Computed values

With DFT-PBE, we obtain for breithauptite (NiSb) a calculated density of 8.541 g/cm3, an average nearest-neighbor distance ⟨dNN⟩ of 2.602 Å, an a-axis lattice constant of 3.964 Å, a unit-cell edge length c of 5.155 Å and an average Ni-site bond length (8 nearest neighbors) of 2.615 Å. Experiment gives it a density of 8.74 g/cm³ (breithauptite, X-ray density) and a = 3.93, c = 5.12 Å (NiAs type). With DFT (LDA), we obtain for cubic K₂O (Fm-3m) a calculated density of 2.648 g/cm3, an average nearest-neighbor distance ⟨dNN⟩ of 2.677 Å, an a-axis lattice constant of 6.182 Å and an average O-site bond length (8 nearest neighbors) of 2.677 Å. As measured, K2O (Fm-3m) has a density of 2.32 g/cm³ (CaF2 type) and a = 6.44 Å (fluorite, X-ray diffraction). Calculations on AlB2-type ZrB2 (P6/mmm) with DFT-PBEsol yield a calculated density of 6.191 g/cm3, an average nearest-neighbor distance ⟨dNN⟩ of 2.058 Å, an a-axis lattice constant of 3.156 Å, a unit-cell edge length c of 3.510 Å and an average Zr-site bond length (12 nearest neighbors) of 2.530 Å. In experiments on it, the density is 6.1 g/cm³ (pore-free) and a = 3.168, c = 3.523 Å (hexagonal). Calculations on orthorhombic In₃PSb₂ (Fmm2) with DFT-PBE (remark: doubtful: the cell's symmetry or starting geometry may have kept it from a lower structure) yield a calculated density of 6.444 g/cm3 and an average nearest-neighbor distance ⟨dNN⟩ of 2.846 Å. Calculations on IrNi3Si4 (R3) with DFT-PBEsol yield a calculated density of 8.528 g/cm3, an average nearest-neighbor distance ⟨dNN⟩ of 2.362 Å, an a-axis lattice constant of 6.425 Å, a unit-cell edge length c of 7.853 Å and an average Ir-site bond length (7 nearest neighbors) of 2.467 Å. Calculations on cubic perovskite NaTaO₃ (-3% uniaxial strain along [001]) with DFT-PBE yield a calculated density of 6.771 g/cm3, an average nearest-neighbor distance ⟨dNN⟩ of 2.128 Å, a distance from sodium to the closest atom in its first coordination shell of 2.780 Å, a maximum distance from Na to its first-shell neighbors of 2.828 Å and a strain averaged over the two transverse directions of 0.423 %. Experimentally, unstrained NaTaO3 (Pnma) has a density of 7.127 g/cm³ (single crystal). Calculations on tetragonal Ge₃HfTi₂O₉ (P4/mmm) with DFT-PBE yield a calculated density of 5.654 g/cm3, an average nearest-neighbor distance ⟨dNN⟩ of 2.099 Å, an a-axis lattice constant of 3.981 Å, a unit-cell edge length c of 11.79 Å and an average Ge-site bond length (12 nearest neighbors) of 2.805 Å. With DFT-PBEsol, we obtain for hexagonal Nb₄VS₈ (P6₃/mmc) a calculated density of 5.011 g/cm3, an average nearest-neighbor distance ⟨dNN⟩ of 2.406 Å, an a-axis lattice constant of 6.583 Å, a unit-cell edge length c of 11.99 Å and an average V-site bond length (6 nearest neighbors) of 2.377 Å. With r2SCAN+D3(BJ), we obtain for trigonal SnSSe (P3m1) (P3m1 order with 20% unlike pairs) a calculated density of 5.170 g/cm3, an average nearest-neighbor distance ⟨dNN⟩ of 2.632 Å, an a-axis lattice constant of 3.743 Å and a unit-cell edge length c of 30.41 Å. With DFT-PBE, we obtain for HfCoGa5 (P4/mmm) a calculated density of 8.574 g/cm3, an average nearest-neighbor distance ⟨dNN⟩ of 2.571 Å, an a-axis lattice constant of 4.143 Å, a unit-cell edge length c of 6.613 Å and an average Hf-site bond length (12 nearest neighbors) of 2.899 Å. Calculations on orthorhombic Hf₂GeSiO₈ (Cmm2) with DFT-PBEsol yield a calculated density of 7.753 g/cm3, an average nearest-neighbor distance ⟨dNN⟩ of 1.872 Å, an a-axis lattice constant of 6.422 Å, a b-axis length of 6.466 Å, a unit-cell edge length c of 6.042 Å and an average Hf-site bond length (6 nearest neighbors) of 2.062 Å. Calculations on trigonal ordered AlSe₀.₂₅S₀.₇₅ (P-3m1) (P-3m1 order with 17% unlike pairs) with PBE+D3(BJ) yield a calculated density of 2.651 g/cm3, an average nearest-neighbor distance ⟨dNN⟩ of 2.348 Å, an a-axis lattice constant of 3.592 Å and a unit-cell edge length c of 31.73 Å. Calculations on tetragonal perovskite SrZrO₃ with DFT-PBE yield a calculated density of 5.316 g/cm3, an average nearest-neighbor distance ⟨dNN⟩ of 2.208 Å, an a-axis lattice constant of 5.810 Å, a unit-cell edge length c of 8.397 Å and an average Zr-site bond length (6 nearest neighbors) of 2.105 Å. Measurements on it find a density of 5.3 g/cm³ (tetragonal perovskite, 1173 K, theoretical density) and a = 5.85, c = 8.295 Å (tetragonal, high-temperature form, above 900 C). With DFT-PBE, we obtain for cubic Ru (Fm-3m) (remark: doubtful) a calculated density of 12.16 g/cm3. As measured, Ru (hexagonal, P63/mmc) has a density of 12.4 g/cm³. With DFT-PBE, we obtain for rhombohedral ordered Hf₀.₅Ti₀.₅Ge (R-3m) a calculated density of 8.217 g/cm3, an average nearest-neighbor distance ⟨dNN⟩ of 2.634 Å, an a-axis lattice constant of 3.783 Å, a unit-cell edge length c of 18.17 Å and an average Ge-site bond length (6 nearest neighbors) of 2.659 Å. With DFT-PBE, we obtain for L10 PtZn a calculated density of 14.79 g/cm3, an average nearest-neighbor distance ⟨dNN⟩ of 2.693 Å, an a-axis lattice constant of 2.880 Å, a unit-cell edge length c of 3.524 Å and an average Zn-site bond length (12 nearest neighbors) of 2.756 Å. Experiment gives it a = 2.864, c = 3.51 Å (diffraction). With DFT-PBEsol, we obtain for hexagonal FeTe (P6₃/mmc) a calculated density of 8.794 g/cm3, an average nearest-neighbor distance ⟨dNN⟩ of 2.558 Å, an a-axis lattice constant of 4.010 Å, a unit-cell edge length c of 4.976 Å and an average Te-site bond length (6 nearest neighbors) of 2.628 Å. In the lab, FeTe (P63/mmc) shows a = 3.8, c = 5.65 Å (NiAs type). In the lab, FeTe (P4/nmm) shows a density of 6.8 g/cm³. Calculations on rhombohedral AlBi₂FeO₆ (R3) with DFT-PBE yield a calculated density of 8.076 g/cm3, an average nearest-neighbor distance ⟨dNN⟩ of 2.005 Å, an a-axis lattice constant of 5.540 Å, a unit-cell edge length c of 13.85 Å and an average Al-site bond length (6 nearest neighbors) of 1.953 Å. Calculations on Zr2TiS6 (C2/m) with rev-vdW-DF2 yield a calculated density of 3.672 g/cm3, an average nearest-neighbor distance ⟨dNN⟩ of 2.489 Å, an a-axis lattice constant of 13.09 Å, a b-axis length of 3.573 Å, a unit-cell edge length c of 8.452 Å and a β angle of the conventional unit cell of 104.8 degrees. With DFT-PBEsol, we obtain for tetragonal SrPd₂As₂ (P4/nmm) a calculated density of 7.688 g/cm3, an average nearest-neighbor distance ⟨dNN⟩ of 2.675 Å, an a-axis lattice constant of 4.401 Å, a unit-cell edge length c of 10.04 Å and a mean first-shell distance at the Pd site of 2.535 Å. With DFT-PBE, we obtain for monoclinic GaScO₃ (Cm) a calculated density of 4.463 g/cm3, an average nearest-neighbor distance ⟨dNN⟩ of 1.941 Å, an a-axis lattice constant of 12.83 Å, a b-axis length of 3.200 Å, a unit-cell edge length c of 6.090 Å and a β angle of the conventional unit cell of 104.5 degrees. Calculations on orthorhombic Zr₂GeSiO₈ (Imm2) with DFT-r2SCAN yield a calculated density of 5.303 g/cm3, an average nearest-neighbor distance ⟨dNN⟩ of 1.856 Å, an a-axis lattice constant of 6.448 Å, a b-axis length of 6.528 Å, a unit-cell edge length c of 6.117 Å and an average Zr-site bond length (6 nearest neighbors) of 2.083 Å. Calculations on trigonal Co₅AgNi₄ (P3m1) with DFT-PBEsol yield a calculated density of 9.554 g/cm3, an average nearest-neighbor distance ⟨dNN⟩ of 2.432 Å, an a-axis lattice constant of 2.510 Å, a unit-cell edge length c of 20.30 Å and an average Ag-site bond length (12 nearest neighbors) of 2.626 Å. With DFT-PBE, we obtain for Mg2Pb (Fm-3m) (-1.5% biaxial strain in the (001) plane) a calculated density of 5.234 g/cm3, an average nearest-neighbor distance ⟨dNN⟩ of 2.977 Å, a distance from lead to the closest atom in its first coordination shell of 2.977 Å, a maximum distance from Pb to its first-shell neighbors of 2.977 Å and a strain perpendicular to the (001) plane of 1.221 %. Measurements on unstrained Mg2Pb (antifluorite, Fm-3m) find a density of 5.1 g/cm³. With DFT-r2SCAN, we obtain for trigonal TlAlPAs (P3m1) a calculated density of 5.575 g/cm3, an average nearest-neighbor distance ⟨dNN⟩ of 2.489 Å, an a-axis lattice constant of 4.122 Å, a unit-cell edge length c of 20.48 Å and an average Tl-site bond length (4 nearest neighbors) of 2.605 Å. Calculations on YLaAl2O6 (R3) with DFT-r2SCAN yield a calculated density of 5.335 g/cm3, an average nearest-neighbor distance ⟨dNN⟩ of 2.007 Å, an a-axis lattice constant of 5.449 Å, a unit-cell edge length c of 13.72 Å and an average La-site bond length (6 nearest neighbors) of 2.510 Å. Calculations on CuSe3 (P4/mmm) with PBE+D3(BJ) yield a calculated density of 5.967 g/cm3, an average nearest-neighbor distance ⟨dNN⟩ of 2.412 Å, an a-axis lattice constant of 2.726 Å, a unit-cell edge length c of 11.25 Å and an average Cu-site bond length (6 nearest neighbors) of 2.586 Å. With DFT-PBEsol, we obtain for hexagonal Ni₂Ge (P6₃/mmc) a calculated density of 9.220 g/cm3, an average nearest-neighbor distance ⟨dNN⟩ of 2.364 Å, an a-axis lattice constant of 3.972 Å, a unit-cell edge length c of 5.010 Å and a mean first-shell distance at the Ni site of 2.544 Å. When it is measured, a = 3.96 Å (NiAs type). Calculations on monoclinic InSb₃SeTe₅ (Cm) with PBE+D3(BJ) yield a calculated density of 6.596 g/cm3, an average nearest-neighbor distance ⟨dNN⟩ of 2.842 Å, an a-axis lattice constant of 15.10 Å, a b-axis length of 4.161 Å, a unit-cell edge length c of 9.641 Å and a β angle of the conventional unit cell of 95.69 degrees. Calculations on cubic Mg₃CTe (Pm-3m) (+0.8% biaxial strain in the (001) plane) with DFT-PBEsol yield a calculated density of 3.935 g/cm3, an average nearest-neighbor distance ⟨dNN⟩ of 2.418 Å, a distance from tellurium to the closest atom in its first coordination shell of 3.158 Å, a maximum distance from Te to its first-shell neighbors of 3.179 Å and a strain perpendicular to the (001) plane of -0.498 %. Calculations on cubic elpasolite Rb₂KVF₆ with DFT-PBEsol yield a calculated density of 3.612 g/cm3, an average nearest-neighbor distance ⟨dNN⟩ of 2.227 Å, an a-axis lattice constant of 8.835 Å and an average V-site bond length (6 nearest neighbors) of 1.931 Å. Experiment gives it a density of 3.59 g/cm³ (elpasolite, powder) and a = 8.855 Å. With DFT-PBEsol, we obtain for cubic ordered Mo₀.₂₅W₀.₇₅ (Fm-3m) a calculated density of 17.26 g/cm3, an average nearest-neighbor distance ⟨dNN⟩ of 2.725 Å, an a-axis lattice constant of 6.292 Å and an average Mo-site bond length (8 nearest neighbors) of 2.725 Å.